Calculated properties

crystal; space group; case; theory; result; expt.
hexagonal Hf₆NiSb₂; P6̄2m; -; r²SCAN; "shear modulus 78 GPa; Young's modulus 195 GPa"; -
monoclinic Zr₂I₃Br; P2₁/m; -; r2SCAN+rVV10; volume 30.7 Å³/atom; -
orthorhombic LaAcCl₆; Pmma; -; r2SCAN+rVV10; volume 25.8 Å³/atom; -
tetragonal TiBeC; I4₁md; -; r²SCAN; formation energy -0.67 eV/atom; -
orthorhombic WMoRe₂B₂; Fmm2; -; r²SCAN; bulk modulus 364 GPa; -
orthorhombic DyRu₂B₂; Fddd; -; PBE; "density 8.92 g/cm³; energy above competing phases -13 meV/atom; states at Fermi level 0.30 per eV per atom"; -
cubic MgMoBe₄; F4̄3m; -; r²SCAN; volume 10.8 Å³/atom; -
monoclinic CaMgO₂; P2₁/m; no spin; r2SCAN+U; formation energy -3.08 eV/atom; -
Rb2TeI6; Fm-3m; -; HSE06; calculated band gap 1.85 eV; Rb2TeI6 (P4/mnc): optical gap = 1.43 eV (optical)
monoclinic Nb₂SiTe₄; P2₁/c; -; r²SCAN; formation energy -0.56 eV/atom; -
monoclinic Co₂WCl₇; P2/c; -; r2SCAN+U; volume 27.7 Å³/atom; -
ScNiBe2; Cmcm; -; PBE; calculated band gap 0.00 eV; -
tetragonal Sr₂CrReO₆; I4/m; -; r²SCAN; "density 7.11 g/cm³; energy above competing phases -43 meV/atom; cohesive energy 5.77 eV/atom; states at Fermi level 0.26 per eV per atom"; -
orthorhombic TlI₇; Pbam; -; r2SCAN+rVV10; net magnetic moment 0.00 μB/atom; -
monoclinic NaCu₆As₂Se; Cm; -; r²SCAN; net magnetic moment 0.00 μB/atom; -
tetragonal Sr₂MgMn₂P₂O₂; I4/mmm; -; r2SCANh; calculated band gap 1.73 eV; -